DFT results

With PBEsol+U, we obtain for Ba3CaMn4O12 (P-3m1) (remark: not the ground state) a largest atomic spin magnetic moment of 2.874 μB.
Calculations on K4MnPtF12 (R-3m) with r2SCAN yield a largest atomic spin magnetic moment of 2.474 μB.
With r2SCAN, we obtain for SrVF7 (P21/m) a largest atomic spin magnetic moment of 0.000 μB.
With PBE+U, we obtain for Fe2SnBi3O8 (Ama2) a largest atomic spin magnetic moment of 4.300 μB.
With PBEsol, we obtain for Fe2CoNi (Pmma) (+3% biaxial strain in the (010) plane) a largest atomic spin magnetic moment of 2.585 μB, an energy difference ΔE with respect to the unstrained lattice of 3.906 meV atom⁻¹ and an average in-plane stress (tensile positive) of 1.631 GPa.
Calculations on Nb5FeSn2 (I4/mcm) with PBE yield a largest atomic spin magnetic moment of 1.400 μB.
As measured, LaMnO3 (perovskite, Pnma) has an ordered moment of 3.9 μB (for Mn). Calculations on rhombohedral perovskite LaMnO3 (spins ferromagnetic) with r2SCAN yield a largest atomic spin magnetic moment of 3.727 μB.
With PBE+U, we obtain for an atomically thin sheet of NiSnO2Cl2 (-0.75% uniaxial strain along a shortest lattice vector) a largest atomic spin magnetic moment of 1.729 μB.
Experiment gives FeCl3 (R-3) an ordered moment of 4.3 μB (for Fe, 4.2 K, neutron diffraction). Calculations on BiI3-type FeCl3 with rVV10 yield a largest atomic spin magnetic moment of 3.687 μB.
Experiment gives NiCl2 (R-3m) an ordered moment of 2.11 μB (CdCl2 type, for Ni). With PBEsol, we obtain for CdCl2-type NiCl2 a largest atomic spin magnetic moment of 1.453 μB.
Calculations on tetragonal Ba2GdTaO6 with PBE+U yield a largest atomic spin magnetic moment of 6.830 μB.
With HSEsol, we obtain for BaSrRuPbO6 (I-4) a largest atomic spin magnetic moment of 1.588 μB.
With LDA, we obtain for Mn2ZrSnO6 (R3) a largest atomic spin magnetic moment of 4.608 μB.
Calculations on KMgCrF6 (Imma) with r2SCAN yield a largest atomic spin magnetic moment of 2.870 μB.
Calculations on Ba2FeTaO6 (P4/mmm) with HSEsol (remark: not the ground state) yield a largest atomic spin magnetic moment of 4.227 μB.
Calculations on LiTl2FeF6 (Fm-3m) with PBE+U yield a largest atomic spin magnetic moment of 4.420 μB.